Calculated properties

perovskite potassium magnesium fluoride by DFT-PBEsol -> lattice constant a 3.984 Å, density 3.160 g/cm3, average nearest-neighbor distance 2.157 Å, average distance d$_{avg}$ from K to the 12 nearest atoms 2.817 Å; vs experiment: a = 4.01 Å (perovskite, cubic perovskite cell), density 3.2 g/cm³
2H-tin disulfide, (0001)-plane biaxial strain: -0.8% by PBE+D3(BJ) -> lattice constant a 3.639 Å, unit-cell parameter c 5.822 Å, density 4.548 g/cm3, average nearest-neighbor distance 2.575 Å, minimum distance from S to its nearest neighbors 2.575 Å, first-shell S bond distance (max.) 2.575 Å; vs experiment: unstrained SnS2 (CdI2 type, P-3m1): a = 3.646, c = 5.88 Å; unstrained SnS2 (P-3m1): density 4.5 g/cm³ (288 to 298 K)
tetragonal Ru$_3$Ta$_2$Ti (P4/mmm) by DFT-r2SCAN -> lattice constant a 3.067 Å, unit-cell parameter c 9.732 Å, density 12.93 g/cm3, average nearest-neighbor distance 2.694 Å
hcp zinc, (0001)-plane biaxial strain: +2.4% by DFT-PBEsol -> lattice constant a 2.697 Å, unit-cell parameter c 4.531 Å, density 7.607 g/cm3, average nearest-neighbor distance 2.697 Å, minimum distance from Zn to its nearest neighbors 2.697 Å, first-shell Zn bond distance (max.) 2.749 Å; vs experiment: unstrained Zn (P63/mmc): a = 2.665, c = 4.947 Å (293 K), density 7144 kg/m³ (293 K)
hexagonal SiGe (P$\bar{6}$m2) by DFT-PBEsol -> lattice constant a 3.903 Å, unit-cell parameter c 6.440 Å, density 3.936 g/cm3, average nearest-neighbor distance 2.379 Å
antifluorite Na2Se (Fm-3m), at 0.5 GPa by DFT-PBEsol -> lattice constant a 6.718 Å, density 2.737 g/cm3, average nearest-neighbor distance 2.909 Å, minimum distance from Na to its nearest neighbors 2.909 Å, first-shell Na bond distance (max.) 2.909 Å, volumetric strain -1.851 %; vs experiment: Na2Se (C1, Fm-3m) at ambient pressure: density 2.625 g/cm³; Na2Se (antifluorite, Fm-3m) at ambient pressure: a = 6.823 Å
MgZnTe2 (P-4m2), +1% biaxial strain in the (001) plane by DFT-PBEsol -> lattice constant a 4.446 Å, unit-cell parameter c 6.244 Å, density 4.639 g/cm3, average nearest-neighbor distance 2.688 Å, minimum distance from Te to its nearest neighbors 2.659 Å, first-shell Te bond distance (max.) 2.777 Å
cubic rhenium trioxide (Pm$\bar{3}$m), (111)-plane biaxial strain: -3% by DFT-PBEsol -> lattice constant a 3.719 Å, density 7.582 g/cm3, average nearest-neighbor distance 1.860 Å, minimum distance from Re to its nearest neighbors 1.860 Å, first-shell Re bond distance (max.) 1.860 Å, strain perpendicular to the (111) plane 3.641 %; vs experiment: unstrained ReO3 (Pm-3m): density 7.4 g/cm³; unstrained ReO3 (cubic DO9 perovskite-like, Pm-3m): a = 3.75 Å (12 K, neutron powder diffraction)
hexagonal lanthanum oxysulfide, (0001)-plane biaxial strain: +1.5% by DFT-PBEsol -> lattice constant a 4.076 Å, unit-cell parameter c 6.781 Å, density 5.819 g/cm3, average nearest-neighbor distance 2.499 Å, minimum distance from La to its nearest neighbors 2.368 Å, first-shell La bond distance (max.) 2.433 Å; vs experiment: unstrained La2O2S (P-3m1): density 5.87 g/cm³ (293 K); unstrained La2O2S (hexagonal, P-3m1): a = 4.051, c = 6.943 Å
alpha-calcium by DFT-PBEsol -> lattice constant a 5.455 Å, density 1.640 g/cm3, average nearest-neighbor distance 3.857 Å, average distance d$_{avg}$ from Ca to the 12 nearest atoms 3.857 Å; vs experiment: a = 5.582 Å (293 K), density 1.54 g/cm³ (cubic)
lime (calcium oxide), [111] axis strained uniaxially by +1.6% by DFT-PBEsol -> lattice constant a 4.791 Å, density 3.389 g/cm3, average nearest-neighbor distance 2.395 Å, minimum distance from Ca to its nearest neighbors 2.395 Å, first-shell Ca bond distance (max.) 2.395 Å, mean transverse normal strain -0.349 %; vs experiment: unstrained CaO (Fm-3m): a = 4.811 Å, density 3.4 g/cm³ (298 K)
Cu3Au-type InPt$_3$ by DFT-PBEsol -> lattice constant a 3.993 Å, density 18.26 g/cm3, average nearest-neighbor distance 2.823 Å, minimum distance from In to its nearest neighbors 2.823 Å, first-shell In bond distance (max.) 2.823 Å; vs experiment: a = 3.988 Å (diffraction), density 18.33 g/cm³ (yixunite, given as specific gravity)